Calculated properties

When C15 CaNi2 (space group Fd-3m) (+2.4% biaxial strain in the (001) plane, other dimensions held) is calculated with GGA-PBE, the mean distance to the nearest neighbour is 2.717 Å, the shortest distance from Ni to its first shell of neighbours is 2.577 Å and the longest distance from Ni to its first shell of neighbours is 2.607 Å. We ran r²SCAN on PbFCl-type SrFBr (-1% uniaxial strain along [110]) and found that its energy relative to the unstrained cell is 0.446 meV/atom and its uniaxial stress, positive in tension is -0.579 GPa. We ran rigid-ion Morse (force field) on Mg2SnGeO6 (space group R3) and found that its elastic constant C44 is 57.68 GPa, its Poisson's ratio (Hill average) is 0.294, its longitudinal speed of sound in a polycrystal is 7.186 km/s, its transverse speed of sound in a polycrystal is 3.883 km/s and its elastic Debye temperature is 586.3 K. We ran PBEsol0 on GaAlBN3 (space group P3m1) and found that its calculated band gap is 5.28 eV. We ran SevenNet-0 (machine-learned potential) on Ti3VC4 (space group Pm-3m) and found that its shear modulus (Hill average) is 150.1 GPa, its Young's modulus (Hill average) is 388.7 GPa, its elastic constant C11 is 597.6 GPa, its elastic constant C12 is 174.4 GPa, its elastic constant C44 is 118.9 GPa and its Poisson's ratio (Hill average) is 0.295. We ran SevenNet-l3i5 (machine-learned potential) on Hf3ZrO8 (space group P-43m) (remark: without LO-TO splitting) and found that its highest zone-center phonon frequency is 703 cm-1. When LaCrO3 (space group Pm-3m) is calculated with GGA-PBEsol (remark: not the ground state), the largest spin moment on one atom is 2.186 μB. Measurements on LaCrO3 (Pnma) find an ordered moment of 2.49 μB (powder, for Cr, neutron diffraction). When a sheet of Bi2Br3I3 (+4.8% uniaxial strain in its plane, at right angles to a shortest lattice vector, other dimensions held) is calculated with GGA-PBE, the mean distance to the nearest neighbour is 2.978 Å, the height between the outermost atoms is 3.714 Å, the shortest distance from Br to its first shell of neighbours is 2.896 Å and the longest distance from Br to its first shell of neighbours is 2.961 Å. When KY2AgO4 (space group C2/m) (-0.8% biaxial strain in the (010) plane) is calculated with GGA-PBEsol, the longest distance from Ag to its first shell of neighbours is 2.651 Å and the strain normal to the (010) plane is 0.496 %. When rock-salt GaP (space group Fm-3m) is calculated with GGA-PBEsol, the density of states within about 0.2 eV of the Fermi level is 0.548 states/eV per atom and the mean Fermi velocity is 8.137 10⁵ m/s. We ran PBE+U on KCdMnF6 (space group Imma) and found that its net magnetic moment is 0.00 μB/atom. We ran PBEsol+D3(BJ) on Pb3Zn3STe5 (space group P3m1) and found that its formation energy is -0.12 eV/atom. We ran PBE+U on Ag2CoVO4 (space group P2/c) and found that its formation energy is -1.40 eV/atom. When Mg2GaVP4 (space group I-4) (+2% biaxial strain in the (100) plane) is calculated with optB88-vdW, the volume is 23.0 Å³/atom. We ran PET-OMAD-S (machine-learned potential) on PdCuAuSn (space group F-43m) (at 5 GPa) and found that its volume is 15.4 Å³/atom. When GeBiAsTe4 (space group I-4m2) (on the lattice of GeBiSbTe4) is calculated with GGA-PBEsol, the mean distance to the nearest neighbour is 2.990 Å and the mean distance from the As site to its 6 nearest neighbours is 3.002 Å.